Simulation summary

crystal	symmetry	case	theory	result	observed
Cd3Hg2SeS4	I-4m2, #119	Sb_S center	r²SCAN+rVV10, against HSE06's band edges	donor level below the CBM 0.43 eV; acceptor ionization energy 0.62 eV; distance of the deepest charge transition level from the closer band edge 0.43 eV; defect luminescence band maximum 0.44 eV; classical capture barrier 0.26 eV	-
CuAg3S2	I41/a, #88	-	r²SCANh	ΔEf -0.19 eV atom⁻¹	-
CuNiSc4	F-43m, #216	-	r2SCAN	atomic volume 18.9 Å^3/atom	-
Zr4ReO28P7	P1, #1	-	r2SCAN	computed energy gap 1.76 eV	-
Mg2Mn2Nb2O9	P-3c1	ion: Cu, by: interstitial, directions: 1	a learned potential (on structures that it relaxed and DFT didn't)	ML-potential diffusion barrier for interstitial copper along the most favourable path 0.56 eV	-
MgHgZn2S4	I-42m	-	HSE06 with spin-orbit coupling where it matters, at 300 K	m*_DOS,h (HSE06) 1.33 m_e	-
nordenskiöldine (CaSnB2O6)	-	F_i center	the study of a defect (r²SCAN, against HSE06's band edges)	defect formation energy at mid-gap under the most favorable growth conditions 1.81 eV; mid-gap formation enthalpy ΔHf of the F interstitial (Δμ_F = 0 relative to the element) -1.19 eV	-
Bi2Se3O9	P21/c, #14	As_Se center	r²SCAN, against HSE06's band edges	distance of the deepest charge transition level from the closer band edge 1.70 eV; dopant acceptor level above the VBM 1.70 eV	-
HgMg4S5	Cmc21, #36	-	G₀W₀@r²SCAN	computed G₀W₀ gap 4.00 eV	-
Sn8Ge56Cl	P-42m, #111	without spin polarization	r2SCAN	ρ 5.30 g/cm³; atomisation energy per atom 3.70 eV atom⁻¹; density of states at the Fermi level 0.11 per eV per atom	-
VFeSbO6	P42nm, #102	-	r²SCAN+U	ΔEf -1.96 eV atom⁻¹	-
(113) Sn3Ag5Ba2 surface	P4mm, #99	-	r²SCAN+rVV10	surface energy per unit area 0.83 J m⁻²	-
SnBi12O20	I23, #197	-	HSE06	computed energy gap 3.51 eV	band gap 2.86 eV (powder, 295 K, diffuse reflectance)
VInO4	Cmcm, #63	-	r²SCAN+U	ρ 4.69 g/cm³; formation energy with respect to competing phases -44 meV atom⁻¹	VInO4 (phase not stated): density 4.61 g/cm³ (crystalline phase)
TaTi8AlCa10Si10O50	P-1, #2	-	r2SCAN	ΔEf -3.31 eV atom⁻¹	-
Cd3Ag2Cl8	C2/m, #12	-	r²SCAN+rVV10	ρ 4.42 g/cm³; formation energy with respect to competing phases 16 meV atom⁻¹; atomisation energy per atom 2.78 eV atom⁻¹	-